* rhenium(0001) (P63/mmc)/cadmium sulfide (110) (F-43m), lattice match 3: r²SCAN+rVV10 with HSE06 band edges (remark: this method failed a lab check: a barrier's change between two metals on one substrate) E_c − E_F at the interface -0.116 eV, E_F − E_v at the interface 2.23 eV
* indium phosphide (110) (F-43m) covered by titanium monosilicide (110) (Pnma): r²SCAN+rVV10 shortest interfacial contact distance 2.25 angstrom, interface dipole (ID) -0.367 eV
* indium monoselenide (0001) (R3m) covered by lead fluorobromide (001) (P4/nmm): r²SCAN+rVV10 separation work 0.184 J m-2, shortest interfacial contact distance 3.60 angstrom, interface dipole (ID) 0.00142 eV
* titanium dioxide (112) (I41/amd)/MgAs4(100) (P41212): r²SCAN+rVV10 with HSE06 band edges VBO (film relative to the substrate) -3.16 eV, CBO (film relative to the substrate) -0.967 eV
* zirconium triselenide (001) (P21/m) covered by platinum silicide (101) (Pnma): r²SCAN+rVV10 (remark: this method failed a lab check: work of separation) separation work 0.963 J m-2
* magnesium aluminate (100) (Fd-3m)/gallium phosphide (100) (F-43m), lattice match 2: r²SCAN+rVV10 with HSE06 band edges VBO (film relative to the substrate) -3.97 eV, CBO (film relative to the substrate) 1.08 eV
* barium oxide (100) (Fm-3m) covered by titanium monosilicide (110) (Pnma): r²SCAN+rVV10 shortest interfacial contact distance 1.75 angstrom, interface dipole (ID) 3.14 eV
* P63/mmc Mg(10-11) on I-42d CuPN2(110): r²SCAN+rVV10 with HSE06 band edges (remark: this method failed a lab check: a barrier's change between two metals on one substrate) E_c − E_F at the interface 1.75 eV, E_F − E_v at the interface 1.54 eV
* AlTaO4 (Pbcn): r2SCAN meta-GGA volume per atom 10.0 Å³ per atom; vs observed: volume = 10.06 Å³/atom (diffraction)
* scandium monosilicide/CdZnTe2(001) stack: r²SCAN with HSE06 band edges (remark: this method failed a lab check: a barrier's change between two contacts on one III–V crystal; this method failed a lab check: a barrier's change between two nitrides or other such compounds on Si or Ge) E_c − E_F at the interface 0.590 eV, E_F − E_v at the interface 0.887 eV
* yttrium diboride (11-20) (P6/mmm)/zinc aluminate (110) (Fd-3m): r²SCAN+rVV10 with HSE06 band edges (remark: this method failed a lab check: a barrier's change between two metals on one substrate) E_c − E_F at the interface 1.60 eV, E_F − E_v at the interface 4.43 eV
* calcium(111) (Fm-3m) covered by TmTl(111) (Pm-3m): r²SCAN+rVV10 separation work 1.61 J m-2, shortest interfacial contact distance 2.95 angstrom, ΔΦ (film relative to the substrate) 1.15 eV
* interface of aluminum arsenide with germanium (substrate: Ge(110)): HSE06+SOC VBO (first layer relative to the second layer) -1.26 eV, theoretical energy gap of the first layer 1.97 eV, theoretical energy gap of the second layer 0.716 eV; vs observed: the interface of Ge with AlAs: valence band offset = 0.95 eV (in size, amorphous Ge deposited on AlAs(110), photoemission)
* scandium oxide (110) with a copper(111) overlayer: r²SCAN+rVV10 with HSE06 band edges E_c − E_F at the interface 2.47 eV
* platinum digermanide (010) (Pnnm) covered by niobium(110) (Im-3m): r²SCAN+rVV10 separation work 3.37 J m-2, shortest interfacial contact distance 2.57 angstrom, ΔΦ (film relative to the substrate) 0.0504 eV
* AlCd in contact with alumina: r2SCAN meta-GGA (remark: a learned potential made the glass) vacuum work function of the electrode cleaved from the insulator 4.06 eV, unrelaxed work of separation 1.13 J m-2
* SrSn(010) (Cmcm)/cesium azide (101) (I4/mcm): r²SCAN+rVV10 with HSE06 band edges (remark: this method failed a lab check: a barrier's change between two metals on one substrate) E_c − E_F at the interface 0.482 eV, E_F − E_v at the interface 4.92 eV
* titanium trialuminide (001) (I4/mmm) covered by tin(101) (I41/amd), lattice match 4: r²SCAN+rVV10 separation work 2.36 J m-2, shortest interfacial contact distance 2.75 angstrom, ΔΦ (film relative to the substrate) -0.167 eV
* scandium disilicate (111) with a nickel(001) overlayer: r²SCAN+rVV10 with HSE06 band edges E_c − E_F at the interface 2.47 eV
* AlTi4N3(0001) (P63/mmc) covered by tantalum nitride (10-10) (P-62m): r²SCAN+rVV10 separation work 5.76 J m-2, shortest interfacial contact distance 2.19 angstrom, ΔΦ (film relative to the substrate) -0.320 eV
* cadmium selenide (110) (F-43m) covered by sodium bromide (110) (Fm-3m), lattice match 3: r²SCAN+rVV10 separation work 0.617 J m-2, shortest interfacial contact distance 2.78 angstrom, interface dipole (ID) -0.856 eV
* magnesium zinc sulfide (MgZnS2) (Pna21): r2SCAN meta-GGA net magnetic moment μ 0.00 μB/atom
* P-3m1 CaMg2Sb2(0001) on Fm-3m TmN(100): r²SCAN+rVV10 with HSE06 band edges (remark: 4f levels left out) VBO (film relative to the substrate) 0.785 eV, CBO (film relative to the substrate) 1.02 eV
* tin(IV) fluoride (001) (I4/mmm)/tungsten diselenide (0001) (P63/mmc): r²SCAN+rVV10 with HSE06 band edges VBO (film relative to the substrate) -5.78 eV, CBO (film relative to the substrate) -1.65 eV
* alpha-Tl: r2SCAN meta-GGA energy liberated by reaction with solid Al 0.00 eV per Al atom, first-stage gravimetric Al uptake capacity 0.0 %
* bilayer with CaFI on top of HfSSe: r²SCAN+rVV10 with HSE06 band edges CBO (top layer relative to the bottom layer) 3.02 eV
* silicon disulfide (110) (Ibam) covered by TmAu(110) (Pm-3m), lattice match 2: r²SCAN+rVV10 shortest interfacial contact distance 2.65 angstrom, interface dipole (ID) 0.149 eV
* holmium arsenide (100) (Fm-3m) covered by VRh3(100) (Pm-3m): r²SCAN+rVV10 separation work 2.80 J m-2, shortest interfacial contact distance 2.52 angstrom, ΔΦ (film relative to the substrate) 1.07 eV
* titanium tantalum carbide (TiTa3C4) (Pm-3m): r2SCAN meta-GGA bulk modulus 323 GPa
* amorphous B2Si2O7 on GaN: r²SCAN with hybrid band edges (remark: a learned potential made the glass; this method failed a lab check: barrier for electrons) CBO (insulator relative to the semiconductor) 4.14 eV
* Sr0.5Ca0.5SnO3/KTaO3 on Sr0.5Ca0.5SnO3(001): a dielectric-dependent hybrid+SOC VBO (first layer relative to the second layer) -0.514 eV, theoretical energy gap of the first layer 4.62 eV, theoretical energy gap of the second layer 3.75 eV
* C2/m SrBi2O4(100) on R-3c PrAlO3(10-14), fit 2: r²SCAN+rVV10 with HSE06 band edges (remark: 4f levels left out) VBO (film relative to the substrate) 1.71 eV, CBO (film relative to the substrate) -0.205 eV